Calculated properties

formula; space group; case; experimental value; functional; average volume per atom [Å³ per atom]
InRh; P4/mmm; -; InRh (Pm-3m): volume = 16.32 Å³/atom (diffraction); r2SCAN+rVV10; 16.2
ZrCo2Be2; C2/m; no spin; -; r2SCAN meta-GGA; 11.6